Calculated properties

## SnCdTe$_{2}$ [R3m]
HSE06+D3 results
calculated least direct gap: 1.40 eV
calculated band gap with spin-orbit coupling: 0.97 eV
density: 6.11 g/cm³
energy above competing phases: 92 meV/atom

## BaTa2O6 [Pmma]
DFT (r2SCAN) results
net magnetic moment: 0.00 μB per atom

## Na$_{2}$SiO$_{3}$ [Cc]
hybrid DFT (HSE06) results
calculated band gap: 5.70 eV

## TaAg$_{3}$Te$_{2}$Se$_{2}$ [F$\bar{4}$3m], (210) face
r2SCAN+rVV10 results
remark: perhaps lowered by a distortion
surface energy: 0.45 J/m²

## Zr4Nb4Si8Sb4Se3S [P4mm]
DFT (r2SCAN) results
mean surface energy of the equilibrium shape: 0.60 J/m²
share of the equilibrium shape on its main form of face: 72 %
flatness of the equilibrium shape: 5.24
elongation of the equilibrium shape: 1
sphericity of the equilibrium shape: 0.61
formation energy of a 5 nm particle: -0.702 eV per atom

## Rb2ScInSe4 [R-3m]
hybrid DFT (HSE06) results
calculated band gap: 2.33 eV

## Ni8SnP24 [Pm-3]
DFT (r2SCAN) results
volume: 14.7 Å³ per atom

## Ag4AuRu3(SO4)8 [P-1]
DFT (r2SCAN) results
volume: 13.1 Å³ per atom

## MoV$_{6}$Se$_{11}$S$_{3}$ [R3]
r2SCAN+D4 results
formation energy: -0.87 eV per atom

## NbCrInO$_{7}$ [P3]
r2SCAN+rVV10 results
density: 4.62 g/cm³
energy above competing phases: 88 meV/atom
cohesive energy: 5.44 eV/atom

## Hf$_{3}$MgN$_{4}$ [Pm$\bar{3}$m], (100) face
DFT (r2SCAN) results
surface energy: 1.61 J/m²

## Ga$_{2}$Fe [P4/mmm], (100) face, slab: large
DFT (r2SCAN) results
adsorption energy of C by r2SCAN: 2.64 eV
adsorption energy of O by r2SCAN: -0.69 eV
adsorption energy of C less that of O by r2SCAN: 3.33 eV

## NbTi$_{7}$Hf$_{15}$AuO$_{48}$ [Cmm2]
DFT (r2SCAN) results
net magnetic moment: 0.00 μB per atom

## Y$_{3}$NaN$_{3}$ [P4/mmm], (001) face
DFT (r2SCAN) results
surface energy: 0.26 J/m²

## GaNdCl$_{4}$ [I4$_{1}$/amd], (001) face
r2SCAN+rVV10 results
surface energy: 0.27 J/m²

## V$_{7}$TiMnAg$_{7}$O$_{8}$F$_{32}$ [P1]
hybrid DFT (HSE06) results
calculated band gap: 2.31 eV

## CoNi$_{3}$Te$_{8}$ [Pmma]
DFT (r2SCAN) results
bulk modulus: 40 GPa

## Sn$_{5}$Ni$_{6}$Zr$_{5}$ [I$\bar{4}$m2], (001) face, nonmagnetic calculation
DFT (r2SCAN) results
surface energy: 1.74 J/m²

## Ga$_{2}$Hg$_{2}$Ni$_{3}$ [I4/mmm]
DFT (r2SCAN) results
density: 11.80 g/cm³
energy above competing phases: 135 meV/atom
cohesive energy: 3.07 eV/atom
states at Fermi level: 0.39 per eV per atom

## Cs$_{2}$Rb$_{2}$Ge$_{4}$Nb$_{2}$O$_{15}$ [C2]
DFT (r2SCAN) results
volume: 17.4 Å³ per atom

## Nb$_{3}$MnO$_{6}$ [P6$_{3}$22]
DFT (r2SCAN) results
density: 5.87 g/cm³
energy above competing phases: 52 meV/atom
states at Fermi level: 0.32 per eV per atom

## Y$_{7}$Li$_{3}$Ge$_{2}$S$_{8}$ [P$\bar{1}$]
DFT (r2SCAN) results
shear modulus: 43 GPa
Young's modulus: 104 GPa

## CdP$_{2}$ [Pna2$_{1}$]
hybrid DFT (HSE06) results
calculated least direct gap: 2.46 eV
calculated band gap with spin-orbit coupling: 2.10 eV
expt.: CdP2 (P43212): band gap = 2.02 eV (single crystal, 293 K)

## PdNiV [Pmmn]
DFT (r2SCAN) results
largest atomic moment: 0.93 μB
magnetisation: 0.00 T
size of the spin polarisation at Fermi level: 0.00 %
lead of parallel spins over the best other order: -8 meV per magnetic atom

## PtCo [R$\bar{3}$m]
DFT (r2SCAN) results
formation energy: -0.02 eV per atom
expt.: PtCo (P4/mmm): formation enthalpy = -25 kJ/mol (thermochemical compilation)

## ZnI$_{2}$ [I4$_{1}$/acd], tellurium substituting for iodine
r2SCAN+rVV10, against HSE06's band edges results
defect's deepest level, from the nearer band edge: 1.81 eV
defect's donor level, below the conduction-band bottom: 3.28 eV
dopant acceptor level above the valence-band top: 1.81 eV

## GaNaOS [Cmc2$_{1}$]
r2SCAN+rVV10 results
net magnetic moment: 0.00 μB per atom

## Pb$_{26}$SiS$_{27}$ [R3m]
r2SCAN+rVV10 results
density: 7.37 g/cm³
energy above competing phases: 31 meV/atom
cohesive energy: 3.74 eV/atom

## In$_{26}$TcP$_{26}$Se [F$\bar{4}$3m]
r2SCAN+rVV10 results
formation energy: -0.31 eV per atom

## KMoO(PO4)Cl [P4/nmm], (001) surface
r2SCAN+U results
adsorption energy of H2O on a metal or metalloid ion: -0.70 eV
adsorption energy of NH3 on a metal or metalloid ion: -0.59 eV
adsorption energy of H2O on a metal or metalloid ion less that of NH3: -0.11 eV

## CsSrHf6N9 [P312]
DFT (r2SCAN) results
bulk modulus: 145 GPa

## LaSrPTe [R3m], (11$\bar{2}$0) face
DFT (r2SCAN) results
remark: on (11−20), next to La, P and Sr
energy of H2's fragments side by side in r2SCAN: -0.56 eV